Computed values

TiHfCN (P4mm); MACE-MPA-0 (machine-learned potential) (remark: without LO-TO splitting); top zone-centre optical mode: 623 cm^-1
Sc<sub>6</sub>CoNi<sub>3</sub>Zn<sub>2</sub> (I4mm), biaxial ε<sub>∥</sub> = -0.8%, (001) plane; r2SCAN; unit cell dimension a: 4.468 Å; c: 19.52 Å; ρ: 5.415 g/cm3; average nearest-neighbor distance ⟨d<sub>NN</sub>⟩: 2.734 Å; shortest center-to-vertex distance in the Zn coordination polyhedron: 2.853 Å; longest Zn–X distance (X = first-shell neighbor): 3.340 Å
CuHg<sub>2</sub>InTe<sub>4</sub> (Cm); HISS; electron band mass: 0.07 m₀
Ba<sub>4</sub>Hf<sub>3</sub>PbO<sub>12</sub> (P4/mmm); r2SCAN (remark: doubtful: two programs disagree under PBEsol); static dielectric constant ε<sub>0</sub>: 38.6
Zn<sub>3</sub>Sn<sub>3</sub>Sb<sub>5</sub>P (Cm); HSE06 (remark: doubtful: it includes the strain energy of another functional's geometry); E<sub>form</sub>: -0.11 eV atom⁻¹
SrCrF<sub>6</sub> (R-3); vdW-DF-cx; net magnetization: 0.25 Bohr magnetons per atom
Sr<sub>6</sub>PtAg (Amm2); PET-OMat-S (machine-learned potential); E<sub>form</sub>: -0.34 eV atom⁻¹
Cs4RbCuO2Se (P4/mmm); DD-r2SCANH+SOC; calculated band-gap energy: 3.27 eV
chalcopyrite CuGaTe<sub>2</sub>; HSE06; calculated band-gap energy: 1.31 eV; vs lab value: band gap = 1.2 eV
GaAl<sub>4</sub>PSb<sub>4</sub> (R3m); r2SCAN+SOC; directionally averaged hole effective mass (harmonic mean): 0.155 m₀
zinc-blende BP (F-43m), +2% uniaxial strain parallel to [110]; HSE06; V/N: 11.7 Å3/atom; vs lab value: unstrained BP (F-43m): volume = 11.68 Å³/atom (diffraction)
Co<sub>2</sub>AuSn<sub>2</sub> (P3m1), at p = 3 GPa; HSE06; near-Fermi-level density of states (DOS, window half-width ≈ 0.2 eV): 0.295 states/eV per atom; spin polarization P close to the Fermi level: -0.13 %; maximum local spin moment: 2.103 Bohr magnetons